First-principles data

At the DFT-LDA level, Ba2IrAuCd4 (Amm2) shows a theoretical band gap of 0.0 eV.
According to DFT (PBEsol), KSnAs (P63mc) (-1% biaxial strain in the (10-10) plane) has a volume of 31 Å³/atom. When unstrained KSnAs (P63mc) is measured, the volume is 31.13 Å³/atom (diffraction).